compound; space group; system; functional; remark; result; observed
ordered Hg0.2Cd0.8O; I4/m; -; r2SCAN; -; "shear modulus 43 GPa; Young's modulus 118 GPa"; -
Pd4TiZn3; Im-3m; -; r2SCAN; -; "shear modulus 32 GPa; Young's modulus 91 GPa"; -
(10-10) CuHf5Sn3 surface; P63/mcm; -; r2SCAN; -; work function 4.4 eV; -
(111) Nd2O9Ti3 surface; Cm; -; r2SCAN; -; surface energy 1.2 J/m2; -
Pd5B2; C2/c; -; r2SCAN; -; volume 12 Å³/atom; volume 12.29 Å³/atom (diffraction)
Ga11In12P23Si2; P1; -; r2SCANh; -; theoretical band gap 1.7 eV; -
BiInS3; P321; -; r2SCAN+rVV10; -; "barrier to sliding 0.54 meV/Å²; barrier to sliding, at the harder gap if there are two 0.58 meV/Å²"; -
AsLaLi6Sb2; R3m; -; r2SCAN+rVV10; -; volume 19 Å³/atom; -
KMnO6WY; P21; -; HSE06; the magnetic order is undecided; magnetic moment 0.0 μB/atom; -
Hf2N5Sc2Zr; I4/mmm; -; r2SCAN; -; volume 12 Å³/atom; -
(010) GaGe2Zr surface; Cmcm; slab: large; learned potential, on a structure that it relaxed and DFT didn't; -; "adsorption energy of H by a learned potential, on a structure that it relaxed and DFT didn't -0.28 eV; adsorption energy of OH by a learned potential, on a structure that it relaxed and DFT didn't -0.29 eV; adsorption energy of H less that of OH by a learned potential, on a structure that it relaxed and DFT didn't 0.01 eV"; -
Hf22N23; P-3m1; -; r2SCAN; -; formation energy -1.7 eV/atom; -
Li2SrB14; P4/mbm; -; r2SCAN; -; "density 2.70 g/cm³; energy above competing phases 51 meV/atom; cohesive energy 5.69 eV/atom"; -
Bi4MgS7; Cm; neutral vacancy on the Bi sublattice; r2SCAN+rVV10; -; change of the net moment by a vacancy 1 μB; -
(103) BaCu2La2O7 surface; I4/mmm; -; r2SCAN; -; surface energy 1.2 J/m2; -
Ba4NiPt3Si4; R3; -; r2SCAN; -; volume 24 Å³/atom; -
N5NbTi4; C2/m; interstitial H; r2SCAN; in a cell of 20 atoms; "binding energy of one added H atom -2.23 eV; volume that one added H atom takes up 4.2 Å³"; -
Ir2GaAl; P4/mmm; -; r2SCAN; -; magnetic moment 0.0 μB/atom; -
Ag3AsHgO4Te; P213; neutral vacancy on the Ag sublattice, silver chemical potential at its upper limit; r2SCAN; -; formation energy 1.2 eV; -
K2OPd2S7V2; P21; -; r2SCAN+U+rVV10; -; magnetic moment 0.0 μB/atom; -
ordered Na0.25Li0.75F; Pm-3m; -; r2SCAN; -; magnetic moment 0.0 μB/atom; -
NaNi2AlO6; Cc; -; r2SCAN+U+rVV10; -; bulk modulus 83 GPa; -
HfZrN2; P63/mmc; -; r2SCAN; -; "density 10.45 g/cm³; cohesive energy 7.32 eV/atom; states at Fermi level 0.146 per eV per atom"; -
Ag4Pd2Sn; Cmmm; -; r2SCAN+rVV10; -; bulk modulus 128 GPa; -